First-principles data

orthorhombic Co$_4$Al$_3$Ge (Pmmm) by HSE06 (remark: doubtful) => volume 11.5 Å³/atom
orthorhombic ordered Zr$_{1.5}$Ti$_{1.5}$Te$_2$ (Amm2) by BEEF-vdW => volume 24.8 Å³/atom
hexagonal ordered Sc$_2$In$_{0.5}$Ga$_{0.5}$C (P-6m2) by r2SCAN+SOC => volume 17.9 Å³/atom
half-Heusler VFeSb, at 2.5 GPa by PBEsol => volume 15.4 Å³/atom
beta-cristobalite silicon(IV) oxide (I-42d), +0.8% biaxial strain in the (001) plane by r2SCANh => volume 15.2 Å³/atom; vs experimental value: unstrained SiO2 (P3221): volume 12.57 Å³/atom (diffraction)
rhombohedral Ba$_2$CaZn$_3$O$_3$S$_3$ (R3) by r2SCAN => volume 19.8 Å³/atom
Ag4Zn2SnGeS8 (P1) by r2SCAN => volume 22.3 Å³/atom
orthorhombic BaInZnGa$_2$ (F222) by PBEsol => volume 23.0 Å³/atom